1. antiperovskite InLa₃N: PET-OMAD-S (machine-learned potential) cell volume per atom 26.5 Å³ per atom [measured: volume = 26.96 Å³/atom (diffraction)]